Calculated properties

| Formula | Symmetry | System | experimental value | Functional | Result |
|---|---|---|---|---|---|
| TiSeO5 | C2/c, No. 15 | with the lattice vectors of MnSeO5 | - | HSE06 hybrid DFT | calculated smallest valence-to-conduction band gap at the same k-point 3.725 eV |
| PSeCl | P2_1/m, No. 11 | with the lattice vectors of AsSeCl | - | HSEsol | calculated smallest valence-to-conduction band gap at the same k-point 1.089 eV; median of the energy distribution of optical transitions 4.126 eV |
| monoclinic zirconium dioxide | P2_1/c, No. 14 | shear strain of +1.5% between the [010] and [100] directions | unstrained ZrO2 (monoclinic, P21/c): smallest direct gap = 5.3 eV (electron energy loss spectroscopy) | r2SCAN meta-GGA | calculated smallest valence-to-conduction band gap at the same k-point 4.179 eV |
| ordered Hf0.8Zr0.2S2 | C2/m, No. 12 | shear strain of +3% between the [010] and [001] directions | - | rev-vdW-DF2 | calculated smallest valence-to-conduction band gap at the same k-point 0.892 eV |